{"compound": "tetragonal Pt2Si", "observed": "volume = 15.49 Å³/atom (diffraction)", "method": "RPBE", "volume [Å³ per atom]": 16.0}
{"compound": "Hf2NbC2N", "space_group": "P3m1", "method": "GGA-PBEsol", "volume [Å³ per atom]": 11.6}